Computed values

Compound & Space group & Case & Theory & Remark & Result & measured \\
\hline
wurtzite-stannite CdLi$_{2}$GeS$_{4}$ & - & neutral Li on the Ge site, 32 atoms per supercell & HSE06 hybrid DFT & - & calculated widest DOS gap near the Fermi level E$_{F}$ 1.084 eV; calculated ε(lowest unoccupied) − ε(highest occupied) 1.084 eV; total magnetic moment per cell 1 Bohr magnetons; maximum spin magnetic moment on a single atom 0.236 Bohr magnetons & undoped CdLi2GeS4 (Pmn21): band gap = 3.15 eV \\
ZnVMg$_{6}$O$_{8}$ & P4/mmm, No. 123 & - & HSEsol & doubtful & calculated widest DOS gap near the Fermi level E$_{F}$ 1.705 eV & - \\
pyrochlore In$_{2}$Ge$_{2}$O$_{7}$ & - & - & HSE12s & - & calculated widest DOS gap near the Fermi level E$_{F}$ 3.731 eV; calculated ε(lowest unoccupied) − ε(highest occupied) 3.731 eV & In2Ge2O7 (C2/m): band gap = 4.43 eV \\
MoWS$_{2}$Se$_{2}$ & P-6m2, No. 187 & P atom occupying a S lattice site, 1 in every 8 substituted & GFN1-xTB (tight binding) & doubtful: it relaxed to a cell whose proportions differ from the given one's by over 8% & calculated widest DOS gap near the Fermi level E$_{F}$ 0.630 eV; calculated ε(lowest unoccupied) − ε(highest occupied) 0.000 eV & MoWS2Se2 (alloy, P63/mmc): optical gap = 1.74 eV (nanostructure, UV-Vis absorbance) \\
CdK$_{4}$Cl$_{6}$ & R-3c, No. 167 & neutral Li interstitial defect, 44 atoms per supercell & HSE06 hybrid DFT & doubtful: the k-mesh, or the interpolation on it, may be too coarse & calculated widest DOS gap near the Fermi level E$_{F}$ 4.750 eV & - \\
Pb$_{3}$SrTe$_{4}$ & Cmmm, No. 65 & Ag atom occupying a Sr lattice site, 1 in every 4 substituted & r2SCAN meta-GGA & - & calculated widest DOS gap near the Fermi level E$_{F}$ 1.202 eV; calculated ε(lowest unoccupied) − ε(highest occupied) 0.000 eV & - \\
KAgZrF6 & P312 & neutral H interstitial, 27-atom cell & HSE06 hybrid DFT & - & calculated widest DOS gap near the Fermi level E$_{F}$ 3.306 eV; calculated ε(lowest unoccupied) − ε(highest occupied) 1.735 eV; total magnetic moment per cell 1 Bohr magnetons; maximum spin magnetic moment on a single atom 0.205 Bohr magnetons & - \\
perovskite SnCaO$_{3}$ & - & P atom occupying an O lattice site (next to 2 Ca and 2 Sn), 1 in every 24 substituted & HSE06 hybrid DFT & - & calculated widest DOS gap near the Fermi level E$_{F}$ 2.066 eV; calculated ε(lowest unoccupied) − ε(highest occupied) 2.066 eV; total magnetic moment per cell 1 Bohr magnetons; maximum spin magnetic moment on a single atom 0.498 Bohr magnetons & undoped SnCaO3 (Pnma): band gap = 4.4 eV (powder, diffuse reflectance) \\